DFT results

## FePd2Ag in P4/mmm
EAM (force field) results
shear modulus (Hill average): 45.47 GPa
Young's modulus (Hill average): 124.1 GPa
elastic constant C11: 240.3 GPa
elastic constant C12: 98.20 GPa
elastic constant C13: 135.6 GPa
elastic constant C33: 169.2 GPa

## Fe6RuIr in P-3m1, 2 + 2 superlattice
DFT-PBEsol results
formation energy: -0.04 eV/atom

## CoPdB2 in P21/c, 2 + 2 superlattice
DFT (r2SCAN) results
volume: 9.0 Å³/atom

## NiIr2Si2 in P-3m1
r2SCAN+rVV10 results
density of states within about 0.4 eV of the Fermi level: 0.435 states/eV per atom

## TiCoB3 in Cmcm
DFT (r2SCAN) results
lattice constant a: 3.120 Å
lattice constant b: 17.42 Å
lattice constant c: 3.004 Å
density: 5.665 g/cm³
mean distance to the nearest neighbour: 1.923 Å
mean distance from Ti to its 12 nearest neighbours: 2.352 Å

## B2 VRu
LAK results
density of states within about 0.4 eV of the Fermi level: 1.556 states/eV per atom

## α-PtO2 in P-3m1
LDA+U results
hole mass (harmonic mean over directions): 2.408 m_e

## Rb2AgCuTe2 in P-6m2
hybrid DFT (HSE06) results
formation energy: -0.74 eV/atom

## NiCo3Al2 in P4/mmm
DFT-PBEsol results
density: 7.266 g/cm³
mean distance to the nearest neighbour: 2.419 Å
lattice constant a: 2.827 Å
lattice constant c: 8.278 Å
mean distance from Ni to its 8 nearest neighbours: 2.391 Å

## MgCdZn2Se4 in Pmm2
DFT-PBEsol results
volume: 24.7 Å³/atom

## ScAg4Sn in F-43m
DFT-PBEsol results
formation energy: -0.13 eV/atom

## B1 SrO
DD-RSH-CAM results
theoretical band gap: 6.20 eV
lab value: band gap 5.8 eV

## VSnO4 in P-421m, 2 + 2 superlattice
DFT-PBEsol results
elastic Debye temperature: 617.7 K

## Zr4Ni in I4/m
DFT (r2SCAN) results
formation energy: -0.10 eV/atom

## Pt2Pd2Fe3Co3 in Pmn21, superlattice period 2 + 2
hybrid DFT (HSE06) results
density of states within about 0.4 eV of the Fermi level: 0.366 states/eV per atom
spin polarisation near the Fermi level: -34.64 %
largest spin moment on one atom: 3.438 μB

## U2CuNiP4 in P-4m2, 1 + 1 superlattice
DFT (r2SCAN) results
remark: doubtful
volume: 16.6 Å³/atom

## ZnSiSbAs in I212121, superlattice period 1 + 1
PET-OMat-S (machine-learned potential) results
shear modulus (Hill average): 34.67 GPa
Young's modulus (Hill average): 86.28 GPa
highest zone-centre vibration of the computed cell: 353.1 cm⁻¹
Poisson's ratio (Hill average): 0.244
longitudinal speed of sound in a polycrystal: 4.631 km/s
transverse speed of sound in a polycrystal: 2.693 km/s

## Ba2Pt2InSnGe4 in P4mm, 2 + 2 superlattice
DFT (r2SCAN) results
density: 8.397 g/cm³
mean distance to the nearest neighbour: 2.771 Å
lattice constant a: 4.721 Å
lattice constant c: 21.10 Å
mean distance from Sn to its 5 nearest neighbours: 2.816 Å
mean distance from In to its 5 nearest neighbours: 2.833 Å

## TaCuNiPd in P21/m, superlattice period 1 + 1
DFT (r2SCAN) results
volume: 13.6 Å³/atom

## ordered AgBr0.5I0.5, isolated sheet, 180°-twisted bilayer, I-on-Ag stacking
SCAN results
remark: doubtful
electron affinity: 4.73 eV

## Zr2Ti2Mn3Rh in P4/mmm, superlattice period 4 + 4
DFT (r2SCAN) results
remark: doubtful
reflectance at 589 nm: 48.71 %
refractive index at 589 nm: 2.905
extinction coefficient at 589 nm: 2.721
refractive index at 193 nm: 1.145
extinction coefficient at 193 nm: 2.246

## ordered PtSn0.5Ge0.5O in Pc, superlattice period 2 + 2
LAK results
remark: doubtful: it includes the strain energy of another functional's geometry
formation energy: -0.90 eV/atom

## B2 CoFe in Pm-3m
DFT (LDA) results
magnetic moment: 2.19 μB/atom
lab value: saturation moment per atom 2.5 μB (ordered CsCl type, 298 K, atomically ordered, approximate value)

## Hf2Al in Cmcm
DFT (r2SCAN) results
lattice constant a: 3.186 Å
lattice constant b: 15.21 Å
lattice constant c: 4.932 Å
density: 10.67 g/cm³
mean distance to the nearest neighbour: 2.951 Å
mean distance from Hf to its 12 nearest neighbours: 3.052 Å
lab value: Hf2Al (I4/mcm): density 10.283 g/cm³ (X-ray)

## MgAlY6C2 in P4/mmm, superlattice period 2 + 2
r2SCAN+D3(BJ)-ATM results
density of states within about 0.4 eV of the Fermi level: 0.608 states/eV per atom

## BaLiCuO2 in Imma, 1 + 1 superlattice
DFT (r2SCAN) results
volume: 16.2 Å³/atom

## Sc6BC in P2/m, superlattice period 1 + 1
DFT (r2SCAN) results
theoretical band gap: 0.00 eV

## ordered Ga0.5Al0.5Se0.5S0.5, isolated sheet, bilayer, parallel stacking, Se over S
HSE06+D3 results
remark: doubtful
ionization potential: 5.52 eV

## LuScNAs in P2/m, superlattice period 1 + 1
OFR2 results
remark: doubtful: it includes the strain energy of another functional's geometry
formation energy: -1.59 eV/atom

## ZrCr2Se in Cmcm
DFT (r2SCAN) results
remark: not the ground state; doubtful
density of states within about 0.4 eV of the Fermi level: 0.693 states/eV per atom

## USbTe in P4/nmm
DFT-PBEsol results
magnetic moment: 0.83 μB/atom
lab value: saturation moment per atom 0.64 μB (5 K, spontaneous moment from easy-axis magnetisation)

## Ti2ZnN in R-3m
MS0 results
density of states within about 0.4 eV of the Fermi level: 0.530 states/eV per atom